formula & space group & method & result & measured \\
\hline
BiCuSCl2 & Cmcm & r2SCAN+rVV10 & net spin moment 0.0 μ_B/atom & - \\
rhombohedral Al2TlKO4 & No. 148 & DFT-r2SCAN & theoretical density 5.15 g/cm^3; cohesive energy per atom 5.25 eV per atom & - \\
monoclinic CrLiP2S6 & No. 13 & DFT-PBE & maximum magnetic moment on an individual atom 2.55 Bohr magnetons; saturation magnetization 0.00 T; energy gain of the FM state over the most stable alternative spin configuration -57 meV per magnetic atom & - \\
LiLa4NiO8 & Cmmm & PBEsol+DMFT at 600 K, paramagnetic & largest DMFT instantaneous local moment m_inst along the spin quantisation axis 1.32 Bohr magnetons; DMFT long-time local moment along one axis in the paramagnetic state, maximum over sites 1.0 Bohr magnetons; DMFT band gap in the paramagnetic phase 1.4 eV & - \\
C14 Os2Ce & No. 194 & DFT-r2SCAN & net spin moment 0.0 μ_B/atom & - \\
NaCl-type GdS & - & DFT-r2SCAN & formation energy from the elements -2.3 eV per atom & formation enthalpy = -440 kJ/mol (298 K, solution calorimetry) \\
orthorhombic AgRb2F4 & No. 64 & DFT-r2SCAN & maximum magnetic moment on an individual atom 0.57 Bohr magnetons; saturation magnetization 0.09 T; energy gain of the FM state over the most stable alternative spin configuration 1 meV per magnetic atom & - \\
cubic ReK2Br6 & - & r2SCAN+rVV10 & net spin moment 0.0 μ_B/atom & - \\
trigonal Mo2CH & No. 164 & DFT-r2SCAN & modulus of rigidity 111 GPa; tensile modulus 292 GPa & - \\
tetragonal Al3PdGd & No. 107 & DFT-r2SCAN & volume 19 A^3/atom & - \\
LuNi4B & P6/mmm & DFT-PBE & formation energy from the elements -0.5 eV per atom & - \\
ilmenite-type TaLiO3 & - & DFT-r2SCAN & formation energy from the elements -2.9 eV per atom & TaLiO3 (rhombohedral, R3c): formation enthalpy = -1416 kJ/mol (powder, 298 K, oxide melt solution calorimetry with thermochemical cycle) \\
rhombohedral BiAcRa2O6 & No. 148 & DFT-r2SCAN & formation energy from the elements -2.5 eV per atom & - \\
monoclinic FeCuKF6 & No. 9 & DFT-r2SCAN & maximum magnetic moment on an individual atom 3.95 Bohr magnetons; saturation magnetization 0.00 T; energy gain of the FM state over the most stable alternative spin configuration -49 meV per magnetic atom & - \\
orthorhombic CuLuPbS3 & No. 63 & r2SCAN+rVV10 & volume 21 A^3/atom & - \\
triclinic Ga3MnO6 & No. 2 & DFT-PBE & maximum magnetic moment on an individual atom 3.22 Bohr magnetons; saturation magnetization 0.42 T; energy gain of the FM state over the most stable alternative spin configuration 5 meV per magnetic atom & - \\
FeSbS & P21/c & DFT-PBEsol & volume 16 A^3/atom & volume = 16.63 Å³/atom (diffraction) \\
tetragonal CuNa2F4 & No. 139 & DFT-r2SCAN & theoretical density 3.56 g/cm^3; decomposition energy (negative if stable) 261 meV atom⁻¹; cohesive energy per atom 3.62 eV per atom; DOS at the Fermi level 0.51 per eV per atom & - \\
tetragonal AlFeO2F2 & No. 109 & r2SCAN+rVV10 & computed direct band gap 1.88 eV & - \\
tetragonal MnK2As & No. 129 & DFT-r2SCAN & theoretical density 2.20 g/cm^3; decomposition energy (negative if stable) 46 meV atom⁻¹; cohesive energy per atom 2.42 eV per atom; DOS at the Fermi level 0.40 per eV per atom & - \\
SrMgMn2Sn2 & P4/nmm & DFT-r2SCAN & maximum altermagnetic spin splitting 0.37 eV; average altermagnetic (AM) splitting of opposite-spin bands 0.076 eV; energy of the lowest non-altermagnetic order relative to the lowest altermagnetic order 0.8 meV per magnetic atom & - \\
hexagonal W3O8Cl2 & No. 183 & DFT-r2SCAN & volume 23 A^3/atom & - \\
orthorhombic CdRaNa2Sb2 & No. 26 & DFT-PBEsol & net spin moment 0.0 μ_B/atom & - \\
orthorhombic AuRbAs2 & No. 64 & r2SCAN+rVV10 & modulus of rigidity 14.2 GPa; tensile modulus 36.5 GPa & - \\
tetragonal BaLi2GeSe4 & No. 121 & DFT-r2SCAN & clamped-ion permittivity ε∞ computed with the r2SCAN functional 5.26 & - \\
rhombohedral Ni2BiLiO6 & No. 146 & DFT-r2SCAN & computed direct band gap 1.20 eV & - \\
cubic InCe & No. 221 & DFT-r2SCAN & formation energy from the elements -0.5 eV per atom & - \\
hexagonal CaLiP & No. 189 & LAK & formation energy from the elements -1.1 eV per atom & - \\
CuIn5Po8 & P-42m & r2SCAN+rVV10 & volume 37 A^3/atom & - \\
orthorhombic CoHfGe & No. 62 & DFT-HSE06 & computed electronic band gap 0.0 eV & - \\
cubic Tc2LaRbO6 & No. 225 & DFT-r2SCAN & theoretical density 6.83 g/cm^3; decomposition energy (negative if stable) 17 meV atom⁻¹; cohesive energy per atom 5.65 eV per atom & - \\
cubic UCaBa2O6 & No. 225 & DFT-r2SCAN & volume 16 A^3/atom & - \\